First-principles data

According to r2SCAN, the (101) face of TlPbRu2O7 [Imma, orthorhombic] has a specific surface energy of 0.9 J/m2.
According to LDA against the same mixture relaxed again, BaSc6In7Te14 [R-3] (compare: mixture) has a formation energy with respect to competing phases (LDA) of 43 meV/atom.
At the r2SCAN level, Cr5S8 [C2/m, monoclinic] shows a K0 of 51 GPa.
At the r²SCAN+rVV10 level, the (101) surface of ZnIn2Se4 [I-4] shows a specific surface energy of 0.7 J/m2.
According to r²SCAN, for its lowest face, Sc8HfB12N2F [R3m, rhombohedral] has a surface energy γ of 0.18 J/m2 and a work function of 3.78 eV.
At the HSE06 level, Na2TiGeO5 [P4/nmm] shows a volume per atom of 13 Å³/atom. Experiment gives it a volume of 12.71 Å³/atom (diffraction).
At the HSE06 level, W2Te3Se [Pmn21, orthorhombic] shows a computed band-gap energy of 0.0 eV.
According to r2SCAN, BaTiW29Al4Ge2B32 [Cm, monoclinic] has a volume per atom of 11 Å³/atom.
According to band alignment in G0W0 (on r²SCAN's bands), the (010) face of Na2InGaGe4N8 [Pc, monoclinic] (against: water) has a G₀W₀ ionisation potential (IP) of 6.23 eV, an EA (G0W0) of 3.04 eV, an E_CBM − E(H⁺/H₂) at pH 7 (G0W0, vacuum energy scale) of 0.99 eV, a depth of the G₀W₀ valence band maximum below the water oxidation level at pH 7 of 0.98 eV and a limiting driving force for water splitting at pH 7 on the most stable surface (G0W0) of 0.98 eV.
According to r2SCAN, the (001) face of Pt2SnSb [Pmmn, orthorhombic] has a work function φ of 4.8 eV.
According to r²SCAN+U, Co2VF6 [P42/mnm, tetragonal] has a volume per atom of 12 Å³/atom.
According to r2SCAN, Pr2Y3Pt3 [P-421c, tetragonal] has an E_form of -1.0 eV/atom.
According to r2SCAN, Ni3Cu2Al4Ge2 [P-3m1] has a volume per atom of 13 Å³/atom.
At the HSE06 level, Ge5O(AsO4)6 [R-3, rhombohedral] shows a computed band-gap energy of 4.8 eV.
At the r2SCAN level, rubidium metatitanate [Cmcm, orthorhombic] shows a G-modulus of 15 GPa and a Young's modulus of elasticity of 41 GPa.
At the HSE06 level, NaReN2 [P-6m2, hexagonal] shows a computed band-gap energy of 0.7 eV.
At the r²SCAN+rVV10 level, BaPr2Lu2O7 [Cmc21] (remark: 4f moments left out) shows a net magnetization of 0.0 μ_B/atom.
At the r2SCAN level, the (10-10) face of ErScNi [P-62m, hexagonal] (spin-unpolarized) shows a specific surface energy of 1.3 J/m2.
According to RPBE, the (001) face of Ba20OTe19 [P-1, triclinic] has a RPBE-calculated adsorption energy E_ads for H2O of -0.50 eV.
At the vdW-DF-cx level, Sc4O4(OH)2S [R-3m, rhombohedral] shows a volume per atom of 11 Å³/atom.
At the r2SCAN level, the (310) face of WAl2C3 [Cmc21, orthorhombic] shows a specific surface energy of 2.1 J/m2.
According to HSE06, silicon diiodide [Pnma, orthorhombic] has a computed direct gap Eg^dir of 1.82 eV.
At the r²SCAN+rVV10 level, the (10-10) face of LuCdAsSe [P63mc, hexagonal] (remark: may be polar) shows a specific surface energy of 1.2 J/m2.
At the r2SCAN level, Mg6SnO8 [Fm-3m, cubic] shows a G-modulus of 101 GPa and a Young's modulus of elasticity of 244 GPa.
At the r2SCAN level, CsSc6Fe2Os2Te2 [P4/mmm, tetragonal] shows a volume per atom of 24 Å³/atom.
According to r2SCAN, PrCoB4 [I4/mmm] has an E_form of -0.5 eV/atom.
According to RPBE, the (110) face of Rh2InGa [Fm-3m, cubic] has an adsorption energy of atomic hydrogen at the GGA-RPBE level of -0.25 eV.
According to RPBE, the (0001) face of Mg14CdPb [P-3m1, trigonal] has an adsorption energy of atomic chlorine at the GGA-RPBE level of -1.57 eV, a RPBE-calculated adsorption energy E_ads for OH of -1.30 eV and a RPBE adsorption energy of Cl relative to that of OH of -0.27 eV.
At the r2SCAN level, NbNi6As [Pm-3m, cubic] shows a G-modulus of 70 GPa and a Young's modulus of elasticity of 188 GPa.
According to r2SCAN, Ni2PdGe2 [I4/mmm] has a volume per atom of 15 Å³/atom.
At the r2SCAN level, WB2 [R-3m] (no spin) shows an E_form of -0.3 eV/atom.
At the r²SCANh level, La11TcTe11S6I [Cm, monoclinic] shows a crystallographic density Dx of 5.69 g/cm³ and a decomposition energy (negative if stable) of 130 meV/atom.